Within DFT-PBEsol, the (100) surface of digallium pentatelluride (Ga2Te5) in I4/m (7.9 Å film) is found to have an electron affinity of 4.16 eV. the GaZrCo2 Heusler alloy (110) surface (4.2 Å film) was studied in DFT-PBEsol, where its density of states within about 0.2 eV of the Fermi level equals 0.668 states/eV per atom and its largest spin moment on one atom equals 0.000 μB. A neutral Hf-on-Ti antisite in HfTiO4 in C2/m (36-atom cell, from the pure elements) was studied in SevenNet-0 (machine-learned potential), where its defect formation energy equals -1.35 eV. A neutral O monovacancy (VO) (next to 1 Ge, 1 Hf and 1 Ti) in Ti2HfGeO8 in C222 (36-atom cell) was studied in DFT-PBEsol, where its mean outward shift of the defect site's first shell of neighbours equals 0.043 Å and its largest shift of a host atom equals 0.495 Å. the wurtzite aluminium arsenide (10-10) surface in P63mc (7.0 Å film) was studied in HSE06@PBE, where its electron affinity equals 3.46 eV. When AlAs (F-43m) is measured, the electron affinity is 3.5 eV (300 K). A neutral I monovacancy (VI) in rocksalt sodium iodide (32-atom cell, Na-rich) was studied in DFT-PBEsol, where its defect formation energy equals 0.80 eV. Fe3PtPdNi in Amm2 was studied in MACE-MPA-0 (machine-learned potential), where its shear modulus (Hill average) equals 74.76 GPa, its Young's modulus (Hill average) equals 196.6 GPa, its Poisson's ratio (Hill average) equals 0.315, its longitudinal speed of sound in a polycrystal equals 5.011 km/s, its transverse speed of sound in a polycrystal equals 2.605 km/s and its elastic Debye temperature equals 366.7 K. The (11-20) surface of In2NP in R3m (7.6 Å film) was studied in DFT-PBE, where its electron affinity equals 4.50 eV. Within PBE0@PBE, the (110) surface of rock-salt BaS in Fm-3m (6.8 Å film) is found to have a computed band gap of 2.90 eV. As measured, bulk BaS (rock salt, Fm-3m) has a band gap of 3.8 eV. Within PET-MAD-S 1.6 (machine-learned potential), Ga8ZnPt in C222 is found to have a bulk modulus of 71 GPa. A slab cut parallel to the (010) plane of AlIn3Sc2N6 (about 10 Å thick (on the ordered crystal's own axes), with Sb for the outermost N) was studied in DFT-PBEsol, where its work function equals 4.75 eV. Within DFT-PBE, the (010) surface of PtPd3Ni2Si3 in Amm2 (15.9 Å film) (remark: doubtful: it includes the strain energy of another functional's geometry) is found to have a surface energy of 1.95 J/m2. A slab cut parallel to the (0001) plane of tellurium (Te) (about 14 Å thick, with S for the outermost Te) was studied in DFT-PBE, where its density of states within about 0.2 eV of the Fermi level equals 0.307 states/eV per atom. Within PET-OMAD-S+D3(BJ) (machine-learned potential), LuYCl6 in C2 is found to have a volume of 27.5 Å³/atom. A neutral H interstitial in PtSSe in P-3m1 (24-atom cell, from the pure elements) was studied in vdW-DF-C09 (remark: doubtful: it includes the strain energy of another functional's geometry), where its defect formation energy equals 0.67 eV. Within DFT-PBEsol, hafnium(IV) silicate (HfSiO4) in P21/c is found to have an energy of formation of -2.99 eV/atom. Experimentally, HfSiO4 (I41/amd) has a formation enthalpy of -2050 kJ/mol, or -3.542 eV/atom (powder, 298 K, drop solution calorimetry). Within DFT (LDA), a two-dimensional crystal of BiScSb2Te6 in Cm (3 layers) (remark: doubtful) is found to have a work function of 5.73 eV. Within DFT-PBEsol, the CuSnO2 (100) surface in P4/nmm (5.7 Å film) is found to have a work function of 4.78 eV. Within DFT-r2SCAN, Ga at the Si position (GaSi) (site 1 of 2) in ordered Pt2Ge0.25Si0.75 in C2/m (11.1% Ga) is found to have a density of states within about 0.4 eV of the Fermi level of 0.273 states/eV per atom. Within DFT-PBEsol, AlSc3ZnMgO8 in R3m is found to have a density of 3.997 g/cm³, a mean distance to the nearest neighbour of 1.985 Å, a lattice constant a of 6.108 Å, a lattice constant c of 14.64 Å, a mean distance from Al to its 6 nearest neighbours of 1.969 Å and a mean distance from Sc to its 6 nearest neighbours of 2.091 Å. A sheet of In2SeS in P63mc (3 layers) was studied in r2SCAN+D3(BJ) (remark: doubtful), where its electron affinity equals 4.86 eV. Within rev-vdW-DF2, vanadium at the W position in MoWSe2S2 in P-6m2 (1 in 4) is found to have a lattice constant a of 3.240 Å, a lattice constant c of 12.53 Å, a mean distance from the doped site to its 6 nearest neighbours of 2.379 Å and a change in volume per atom of -1.154 %. the Al4CuAu (110) surface in Cmme (8.8 Å film) was studied in PET-OMat-S (machine-learned potential), where its surface energy equals 0.82 J/m2. A neutral Si-on-C antisite (SiC) (site 5 of 6) in TaSiC2 in P3m1 (36-atom cell) was studied in DFT-PBE, where its density of states within about 0.4 eV of the Fermi level equals 0.301 states/eV per atom.